Simulation summary

r2SCAN gives Pt2Co2GeSi3 in Pm (+5.4% shear, axes [001] and [010]) a density of states N(E) averaged over approximately E_F ± 0.2 eV of 0.208 states/eV per atom, an E_strain of 14.63 meV/atom and a τ of 6.341 GPa.
PBEsol gives Cs2Eu2PAs in P4mm (lattice fixed to that of Cs2Ca2PAs) an avg. NN distance r_NN of 3.130 Å and an average distance from the Eu site to its 4 nearest neighbors of 2.956 Å.
PET-OMat-S (machine-learned potential) gives CoAuCu4 in Pmmm a compression modulus of 146 GPa.
r2SCAN gives CsPbSb in P63mc a density ρ of 5.828 g/cm3, an avg. NN distance r_NN of 3.275 Å, a lattice parameter along the a axis of 4.660 Å, a length of lattice vector c of 13.99 Å and an average distance from the Pb site to its 3 nearest neighbors of 3.033 Å.
PBEsol predicts that In5PSb4 in Cmmm has a mean atomic volume of 25.7 A^3/atom.
CHGNet 0.3.0 (machine-learned potential) gives PbGe2SSe2 in Imm2 (at a pressure of 2 GPa) a mean atomic volume of 23.9 A^3/atom.
r2SCAN+D3(BJ) predicts that TiSb2O6F2 in P-3m1 has a formation enthalpy of -1.96 eV atom⁻¹.
PBEsol predicts that SnGePb10 in P3m1 (remark: without LO-TO splitting) has a highest Γ-point phonon frequency of 162 cm-1.
TM predicts that VFeAs2 in Pmc21 (ferromagnetic alignment) has a total magnetic moment per atom of 0.30 Bohr magnetons per atom.
LDA gives Ni3Cu2Zn3 in Immm (under biaxial strain of +3% in the (001) plane) a density of states N(E) averaged over approximately E_F ± 0.2 eV of 0.403 states/eV per atom.
PBEsol predicts that SbGaF6 in R-3 has a lowest zone-center optical phonon frequency (negative if imaginary) of 101.4 cm-1, an ε_∞ (isotropic average) of 2.816, a long-wavelength refractive index n_∞ averaged over polarisation directions of 1.678 and a refractive index difference n_e − n_o of 0.022.
revTPSS predicts that LaCN2Cl in P21/m (under biaxial strain of -3.6% in the (001) plane) (remark: doubtful) has a harmonic mean of the directional hole effective masses of 1.726 mₑ.
sX-LDA predicts that Zn2InSb2 in I4/mmm has a density of states N(E) averaged over approximately E_F ± 0.2 eV of 0.277 states/eV per atom.
HSE06 gives Hg3SnSe2Br6 in C2/m a density ρ of 5.638 g/cm3, an avg. NN distance r_NN of 2.587 Å, a lattice parameter along the a axis of 13.70 Å, a b lattice parameter of 7.913 Å, a length of lattice vector c of 7.380 Å and a β (conventional cell) of 89.99 degrees.
When VRh (P4/mmm) is measured, the volume is 13.58 Å³/atom (diffraction). PBEsol gives L10 VRh a mean atomic volume of 13.2 A^3/atom.
OFR2 gives VRe7 in P4/mmm a mean atomic volume of 14.5 A^3/atom.
r2SCAN predicts that Zr6N in P-31m (+0.5% uniaxial strain along [11-20]) has a density of states N(E) averaged over approximately E_F ± 0.2 eV of 0.767 states/eV per atom, an E_strain of 0.227 meV/atom and a uniaxial stress σ (positive in tension) of 0.766 GPa.
PBEsol predicts that KMgBiI6 in P312 (under biaxial strain of +1% in the (0001) plane) has a computed bandgap of 2.74 eV.
HSE06 predicts that Ca3V2O7 in I4/mmm (lattice fixed to that of Sr3V2O7) has a computed bandgap of 0.00 eV.
RS-DDH gives C6H6IP in P21/m (at a pressure of 1 GPa) a computed direct gap E_g,dir of 4.809 eV.
HSE06+D3(BJ) gives C10H8Br2F2N2Pt in P-1 (at a pressure of 0.5 GPa) an electron band mass of 1.82 mₑ.
PBEsol predicts that La8P3NS3 in R-3m (under biaxial strain of -1% in the (10-10) plane) has a mean atomic volume of 26.1 A^3/atom.
rev-vdW-DF2 predicts that C6H12N2PdS4 in P-1 has a harmonic mean of the directional hole effective masses of 2.789 mₑ.
LDA predicts that MnIr3O8 in R-3m (+2% uniaxial deformation along [11-20]) has a total magnetic moment per atom of 0.19 Bohr magnetons per atom.